As measured, FeCoNi (alloy, Fm-3m) has a Young's modulus of 174 GPa (isotropic average from single-crystal sound velocities). As measured, FeCoNi (fcc, Fm-3m) has a shear modulus of 62.1 GPa.
Task: estimate the EAM (force field) result for FeCoNi (space group Imm2).
Answer: shear modulus (Hill average) 53.84 GPa and Young's modulus (Hill average) 144.8 GPa

Task: estimate the HSE06@PBE result for the (11-20) face of ordered Ga0.5Al0.5N (space group P3m1) (slab thickness = 6.3 Å).
Answer: ionization energy 6.73 eV

Q: What does revPBE give for a neutral missing O atom (v_O) (next to 1 Hf and 2 Sn) in HfSnO4 (space group Cmmm) (24-site supercell)?
A: The computed widest gap near the Fermi level is 0.954 eV and the computed gap between filled and empty levels is 0.954 eV.

Q: What does PW91 give for neutral C in an interstitial position (C_i) in Ag2In5 (space group C2/m) (28-site supercell)?
A: The density of states within about 0.4 eV of the Fermi level is 0.393 states/eV per atom.